DFT results

formula; space group; system; method; remark; result; measured
orthorhombic Ba2Sc2O5; #55; at 4 gigapascals; RS-DDH; -; "computed lowest direct bandgap 4.921 eV; median photon energy of the optical transitions 10.59 eV"; -
orthorhombic Ni2Cu7; #71; -; optPBE-vdW; -; electronic density of states near the Fermi level (within about 0.2 eV) 0.644 states/eV per atom; -
cubic Ag15P4S16Cl3; #220; biaxially strained by -1.5% in the (110) plane; r2SCAN; doubtful: the cells may differ in a second way, such as a distortion that only some of them made, so their differences needn't come from the stated change; "E(ε) − E(0) 0.065 meV/atom; direction-averaged in-plane stress σ_ip (positive for tension) -0.178 GPa"; -
hexagonal Ca2AgHgAs2; #187; -; LDA; doubtful: it includes the strain energy of another functional's geometry; formation energy -0.71 eV/atom; -
tetragonal ordered Sr0.5Ca0.5B2C2; #124; -; LAK; doubtful: it includes the strain energy of another functional's geometry; energy per atom referenced to the I422 atomic arrangement -1.459 meV/atom; -
triclinic S; #2; at 1 gigapascals; r2SCAN+D3(BJ); -; mean atomic volume 24.3 Å^3/atom; S (Fddd) at ambient pressure: volume 26.15 Å³/atom (293 K, diffraction)
trigonal W2RuCo2Si4; #156; -; r2SCAN; -; "Hill shear modulus 93.97 GPa; Hill-averaged Young's modulus 246.2 GPa; elastic constant C11 354.1 GPa; elastic constant C12 167.2 GPa; elastic constant C13 131.4 GPa"; -
eta-AuSn4; Ccce; -; MS-PBEl; -; mean atomic volume 25.2 Å^3/atom; AuSn4 (Aea2): volume 24.84 Å³/atom (diffraction)